First-principles data

Compound, Symmetry, System, Method, Result, measured
SnTe, Pnma, -, r2SCAN+rVV10, bulk modulus 26 GPa, "SnTe (NaCl type, Fm-3m): bulk modulus = 42 GPa (mean cation polyhedral modulus, equals crystal's by symmetry)"
Na₂Cd₁₅Si₈O₃₂, P1̄, -, r2SCAN, bulk modulus 102 GPa, -
LiYO₂, Pnma, -, HSE06, computed least direct gap 6.38 eV; computed band gap with spin-orbit coupling 6.35 eV, -
Sc₇GaN₇ (0 0 1), P4/mmm, -, r2SCAN, surface energy 0.36 J/m², -
V4Si4SbAs3, P4mm, -, revTPSS, net magnetic moment 0.00 μB per atom, -
Cu₂ZnGeTe₄, I4̄2m, -, HSE06, computed least direct gap 0.52 eV; computed band gap with spin-orbit coupling 0.17 eV, -
Mn5Ga, Cmmm, -, r2SCAN, volume 14.7 Å³ per atom, -
Ni3ZnGa2, P6/mmm, -, r2SCAN, shear modulus 68 GPa; Young's modulus 176 GPa, -
c-BN, -, -, r2SCAN+rVV10, volume 5.9 Å³ per atom, volume = 5.91 Å³/atom (diffraction)
Si₁₂C₁₁, C222, -, HSE06, computed least direct gap 2.37 eV, -
Nb₂₀C₁₅O₄ (0 0 1), P2/m, -, r2SCAN, work function 6.50 eV, -
MgPd₂Al, I4/mmm, -, r2SCAN, net magnetic moment 0.00 μB per atom, -
TiWPd₆, P6₃/mmc, -, r2SCAN, largest atomic moment 0.25 μB; magnetisation 0.00 T; size of the spin polarisation at Fermi level 31 %, -
Ga₂TiO₅, Pnma, "ion: H, by: interstitial, directions: 1", "r2SCAN (on a learned potential's structures, which DFT didn't relax again where its forces were small, with any size correction from that potential's own relaxations)", migration barrier for interstitial H along the easiest path 0.37 eV, -
Hf₂Ti₂C₃, C2/m, -, r2SCAN, density 9.03 g/cm³; energy above competing phases 65 meV/atom; cohesive energy 7.33 eV/atom; states at Fermi level 0.33 per eV per atom, -
LiCuTe, F4̄3m, -, HSE06, computed least direct gap 2.25 eV, -